Computed values

In3AlNP3 in Cm by LDA (remark: doubtful: it includes the strain energy of another functional's geometry) -> ΔHf -0.23 eV/atom
BaSnSSe in Pmm2 by B1WC -> theoretical minimum direct band gap 1.051 eV
ZnVGe in P4/nmm by PBEsol -> electrical resistivity at 300 K 33.4 uOhm cm
Cs2LiAgThO4 in Cm by mTASK -> electron effective mass m* 1.25 m_0
Li4SrSb2 in R-3m, shear strain of +1.5% between the [1-100] and [0001] directions by PET-OMat-S (machine-learned potential) -> ΔE vs. the undeformed cell 0.312 meV/atom, τ 0.294 GPa
TlAlPAs in Cm, using the InAlPAs cell parameters by MS2 -> theoretical minimum direct band gap 0.682 eV
Fr2CuAgTiTe4 in C222 by r2SCAN+D3(BJ) -> ΔHf -0.82 eV/atom
B2NP in P3m1, at 4 GPa by HSE06 -> theoretical minimum direct band gap 1.929 eV
Hf2B in R3m by PBEsol -> volume 15.9 Å³ per atom
ScHfSnN in P63mc by MACE-MPA-0 (machine-learned potential) -> ΔHf -1.19 eV/atom
Fr2Ag2TiTe4 in C222 by PBEsol (remark: doubtful) -> static dielectric constant 10.2
zinc-blende GaN in F-43m by r2SCAN -> volume 11.4 Å³ per atom [experimental value: GaN (P63mc): volume = 11.52 Å³/atom (diffraction)]